Simulation summary

SCAN+rVV10 gives a neutral Te vacancy (V_Te) in RbSbTe₂ [R-3m] (28-atom cell) a calculated largest gap near E_F of 0.516 eV and a calculated gap between the highest occupied and lowest unoccupied levels of 0.516 eV.
DFT-HSE06 gives a neutral Te vacancy (V_Te) (next to 2 Cd and 2 Mg) in ZnCdMg₂Te₄ [Pmm2] (32-atom cell) a calculated largest gap near E_F of 2.305 eV and a calculated gap between the highest occupied and lowest unoccupied levels of 2.305 eV.
MN15-L predicts that a substitutional Pd impurity at the Hg site (Pd_Hg) in α-HgS (1 in 12) has a calculated largest gap near E_F of 0.767 eV and a calculated gap between the highest occupied and lowest unoccupied levels of 0.767 eV. In the lab, undoped HgS (P3121) shows a band gap of 2.1 eV (red form).
r2SCAN+SOC gives a neutral S vacancy (V_S) (site 2 of 5) in Zn₇MgS₅Se₃ [Cm] (32-atom cell) a calculated largest gap near E_F of 2.047 eV and a calculated gap between the highest occupied and lowest unoccupied levels of 2.047 eV.
DFT-r2SCAN gives a substitutional Fe impurity at the Si site (Fe_Si) in Cu₂SiS₃ [Cmc2₁] (1 in 6) (remark: doubtful: the moment doesn't fit the electron count, so bands are partly filled on this k-mesh) a calculated largest gap near E_F of 0.260 eV and a calculated gap between the highest occupied and lowest unoccupied levels of 0.000 eV. Measurements on undoped Cu2SiS3 (Cc) find a band gap of 2.56 eV (powder).
DFT-HSE06 gives Cl substituting for O (next to 1 Ca and 2 Sn) in K2CaSnO4 [P2/m] (1 in 16) a calculated largest gap near E_F of 3.163 eV and a calculated gap between the highest occupied and lowest unoccupied levels of 0.000 eV.
DFT-HSE06 gives Hg₂MgSTe₂ [Cm] a calculated largest gap near E_F of 0.846 eV and a calculated gap between the highest occupied and lowest unoccupied levels of 0.846 eV.
DFT-r2SCAN gives NbZnLaBaO₆ [P1] a calculated largest gap near E_F of 3.642 eV and a calculated gap between the highest occupied and lowest unoccupied levels of 3.642 eV.
LC-ωPBE predicts that orthorhombic perovskite MnLaO₃ (remark: doubtful: it relaxed to a cell whose proportions differ from the given one's by over 8%) has a calculated largest gap near E_F of 6.492 eV, a calculated gap between the highest occupied and lowest unoccupied levels of 6.492 eV and a max. atomic spin moment m_s of 3.436 μB. In the lab, it shows a band gap of 1.3 eV (orthorhombic perovskite) and an ordered moment of 3.7 μB (orthorhombic, for Mn, 4.2 K).
OFR2 gives a substitutional I impurity at the Br site (I_Br) (site 1 of 2) in InSr₂KBr₆ [R3] (1 in 18) a calculated largest gap near E_F of 3.705 eV and a calculated gap between the highest occupied and lowest unoccupied levels of 3.705 eV.
DFT-HSE06 gives Nb substituting for Si in CuSiO3 [Pmma] (25% Nb) (remark: not the ground state) a calculated largest gap near E_F of 2.837 eV, a calculated gap between the highest occupied and lowest unoccupied levels of 0.000 eV, a net spin magnetisation per cell of 3 μB and a max. atomic spin moment m_s of 0.605 μB. When undoped CuSiO3 (dehydrated dioptase, R-3) is measured, the band gap is 3.52 eV (powder, 300 K, UV-VIS reflectance).
DD-PBE0 predicts that a substitutional Sb impurity at the Sc site (Sb_Sc) (site 1 of 2) in ScY₃O₆ [R-3] (1 in 4) has a calculated largest gap near E_F of 4.417 eV and a calculated gap between the highest occupied and lowest unoccupied levels of 4.417 eV.
HLE16 predicts that a substitutional Sr impurity at the Sc site (Sr_Sc) in orthorhombic perovskite AlScO₃ (1 in 8) has a calculated largest gap near E_F of 4.266 eV and a calculated gap between the highest occupied and lowest unoccupied levels of 0.000 eV.
DFT-PBEsol predicts that a substitutional N impurity at the O site (N_O) (site 3 of 3) in Na₂TeO₃ [P2₁/c] (1 in 24) has a calculated largest gap near E_F of 2.596 eV and a calculated gap between the highest occupied and lowest unoccupied levels of 0.357 eV.
r2SCAN+rVV10 gives CrLaS₃ [Pnma] a calculated largest gap near E_F of 0.303 eV and a calculated gap between the highest occupied and lowest unoccupied levels of 0.303 eV.
DD-r2SCANH gives a substitutional Se impurity at the Cl site (Se_Cl) (site 2 of 2) in Cs₄Cl₃Br [Cmmm] (1 in 12) (remark: doubtful) a calculated largest gap near E_F of 4.141 eV.
DFT-HSE06 predicts that a neutral O vacancy (Vac_O) (site 2 of 4) in TaVO₄ [C2/m] (36-atom cell) has a calculated largest gap near E_F of 0.794 eV, a calculated gap between the highest occupied and lowest unoccupied levels of 0.794 eV, a net spin magnetisation per cell of 14 μB and a max. atomic spin moment m_s of 2.073 μB.
GW (G0W0@r2SCAN) gives Sr substituting for Ca in CaPdF4 [I4/mcm] (1 in 4) (remark: doubtful) a calculated largest gap near E_F of 4.813 eV.
DFT-HSE06 gives neutral antisite Sc on the Br sublattice (Sc_Br) in TlScFr₂Br₆ [Fm-3m] (30-atom cell) a calculated largest gap near E_F of 2.179 eV, a calculated gap between the highest occupied and lowest unoccupied levels of 0.813 eV, a net spin magnetisation per cell of 4 μB and a max. atomic spin moment m_s of 1.083 μB.
DFT-HSE06 predicts that a substitutional S impurity at the O site (S_O) (site 2 of 3) in SnSr₂O₄ [P4₂/ncm] (1 in 16) has a calculated largest gap near E_F of 3.559 eV and a calculated gap between the highest occupied and lowest unoccupied levels of 3.559 eV. In the lab, undoped SnSr2O4 (Cmce) shows an optical gap of 4.6 eV (roughly, at an unstated temperature, by optical absorption).
DFT-HSE06 gives a substitutional Mn impurity at the Nb site (Mn_Nb) in rhombohedral perovskite NbKO₃ (1 in 7) a calculated largest gap near E_F of 2.641 eV, a calculated gap between the highest occupied and lowest unoccupied levels of 0.000 eV and a max. atomic spin moment m_s of 2.863 μB.
HSE06+D3(BJ) gives GeC [P2/m] a calculated largest gap near E_F of 0.443 eV and a calculated gap between the highest occupied and lowest unoccupied levels of 0.443 eV.
DFT-HSE06 predicts that V₂DyK₃O₈ [P-3m1] (remark: not the ground state; doubtful) has a calculated largest gap near E_F of 4.552 eV.
DFT-r2SCAN predicts that a substitutional Fe impurity at the Zn site (Fe_Zn) in ZnAg₂I₄ [Pmn2₁] (1 in 4) has a calculated largest gap near E_F of 0.927 eV and a calculated gap between the highest occupied and lowest unoccupied levels of 0.927 eV.
DFT-HSE06 gives a substitutional Lu impurity at the Ca site (Lu_Ca) (site 2 of 2) in two-layer pseudowollastonite (CaSiO₃) [C2/c] (1 in 6) a calculated largest gap near E_F of 6.077 eV and a calculated gap between the highest occupied and lowest unoccupied levels of 0.000 eV.
BLYP gives a neutral In-on-Sc antisite (site 2 of 2) in Sc2InAl2N5 [Imm2] (50-atom cell) a calculated largest gap near E_F of 1.629 eV and a calculated gap between the highest occupied and lowest unoccupied levels of 1.629 eV.
evGW@r2SCAN predicts that ScO2 [C2/m] has a calculated largest gap near E_F of 6.370 eV and a calculated gap between the highest occupied and lowest unoccupied levels of 6.370 eV.
DFT-HSE06 predicts that the neutral O self-interstitial (Oᵢ) in AlYGe₂O₇ [C2] (33-atom cell) has a calculated largest gap near E_F of 4.858 eV and a calculated gap between the highest occupied and lowest unoccupied levels of 4.858 eV.
DFT-HSE06 predicts that AgBiW2O8 [C2/m] has a calculated largest gap near E_F of 3.908 eV and a calculated gap between the highest occupied and lowest unoccupied levels of 3.908 eV.
GFN1-xTB (tight binding) predicts that a substitutional B impurity at the Si site (B_Si) (next to 1 C) in Si₅CGe₄ [I-4] (1 in 15) has a calculated largest gap near E_F of 0.509 eV and a calculated gap between the highest occupied and lowest unoccupied levels of 0.000 eV.
DSH gives GaB₄P₅ [Imm2] a calculated largest gap near E_F of 1.065 eV and a calculated gap between the highest occupied and lowest unoccupied levels of 1.065 eV.
SCAN+rVV10 gives a neutral Li interstitial in MgHgZn4S6 [P3m1] (36-atom cell) a calculated largest gap near E_F of 1.492 eV and a calculated gap between the highest occupied and lowest unoccupied levels of 0.000 eV.